DFT results

- niobium-tin [Pm-3m], under 6 GPa: r2SCAN meta-GGA atomic volume 18.1 Å3/atom [experiment: Nb3Sn (Pm-3n) at ambient pressure: volume = 18.33 Å³/atom (diffraction)]
- ordered Ba0.5Ca0.5TiO3 [P4/mmm], uniaxial strain ε = -1.6% along [110]: rigid-ion Morse (force field) atomic volume 12.0 Å3/atom
- beta-cobalt: MACE-MPA-0 (machine-learned potential) atomic volume 10.9 Å3/atom [experiment: volume = 11.17 Å³/atom (diffraction)]
- Ba2HgGeO5 [Pmm2]: r2SCAN meta-GGA atomic volume 17.3 Å3/atom
- LuRu2Si2 [I4/mmm]: r2SCAN meta-GGA atomic volume 16.2 Å3/atom [experiment: volume = 16.06 Å³/atom (diffraction)]
- Y3MnO6 [Cmc2_1]: PBE+U atomic volume 13.4 Å3/atom
- In2TlScI6 [Fm-3m], under 8 GPa: GGA-PBE atomic volume 35.4 Å3/atom
- Al2PAs [P3m1], +2% biaxial strain in the (0001) plane: DFT-LDA atomic volume 21.8 Å3/atom
- AgInSTe [I2_12_12_1]: GGA-PBEsol atomic volume 28.0 Å3/atom
- Li2Mn2BiO6 [C2/m]: PBE+U atomic volume 12.5 Å3/atom
- tantalum arsenide [I4_1md]: GGA-PBEsol atomic volume 17.1 Å3/atom
- TiTaAl6 [Cmmm], +3% biaxial strain in the (001) plane: DFT-LDA atomic volume 16.0 Å3/atom
- scandium(III) telluride [R-3m]: PBE+D3(BJ) atomic volume 28.4 Å3/atom [experiment: Sc2Te3 (Fddd): volume = 29.41 Å³/atom (298 K, diffraction)]
- B2 AuZn, under 12 GPa: r2SCAN meta-GGA atomic volume 14.6 Å3/atom [experiment: AuZn (Pm-3m) at ambient pressure: volume = 15.58 Å³/atom (diffraction)]
- Ti3MoSi4 [Pm]: GGA-PBE atomic volume 14.7 Å3/atom
- PbCrO3 [Pm-3m]: GGA-PBE (remark: not the ground state) atomic volume 11.7 Å3/atom